Computed values

1. orthorhombic Hf7AlC2N2 [No. 25]: BEEF-vdW density of states within about 0.4 eV of the Fermi energy 0.492 states/eV per atom
2. Ti9Hg3CN2 [P-3m1], on the lattice of Ti9Zn3CN2: DFT-HSE06 computed bandgap 0.00 eV
3. orthorhombic C2Cl4N3P [No. 63], uniaxial strain ε = -3% along [001]: DD-r2SCANH computed lowest direct bandgap 6.884 eV
4. trigonal AlB2N2P [No. 156]: DFT-r2SCAN E_f -0.73 eV per atom
5. C6H12N2S4Sn [C2/c]: DFT (LDA) (remark: doubtful: it relaxed to a cell whose proportions differ from the given one's by over 8%) direction-averaged hole mass mh (harmonic mean) 2.108 mₑ
6. orthorhombic MnAl2Ge [No. 63], FM spin arrangement: DFT (LDA) (remark: doubtful) E_f -0.19 eV per atom
7. orthorhombic Ir5RhCo10 [No. 21]: DFT-r2SCAN density of states within about 0.4 eV of the Fermi energy 1.025 states/eV per atom, spin polarisation near the Fermi level -41.63 %, maximum site-projected spin moment 1.954 Bohr magnetons
8. triclinic ReTe2Cl12 [No. 2], uniaxial strain ε = -2.4% along [001]: rev-vdW-DF2 volume 26.4 Å³ per atom; vs experiment: unstrained ReTe2Cl12 (R-3): volume 28.20 Å³/atom (diffraction)
9. cubic Y3ScIn4 [No. 229]: PET-OMAD-S (machine-learned potential) (remark: without LO-TO splitting) highest phonon wavenumber at q = 0 (without LO–TO splitting) 197 cm-1
10. orthorhombic ScAgHfS4 [No. 74]: DFT-HSE06 computed bandgap 1.55 eV
11. monoclinic KLiMnO2 [No. 12], FM spin arrangement: DFT-HSE06 volume 13.7 Å³ per atom
12. hexagonal GaTe [P63/mmc], at 8 GPa: r2SCAN+D3(BJ) cell parameter a 3.884 Å, lattice constant c 15.62 Å, volumetric mass density 6.422 g/cc, nearest-neighbor distance averaged over all atoms 2.463 Å, smallest first-neighbour distance of tellurium 2.584 Å, longest Te–X distance (X = first-shell neighbor) 2.584 Å; vs experiment: GaTe (GaS type, P63/mmc) at ambient pressure: a = 4.06, c = 16.96 Å; GaTe (monoclinic, C2/m) at ambient pressure: density 5.44 g/cm³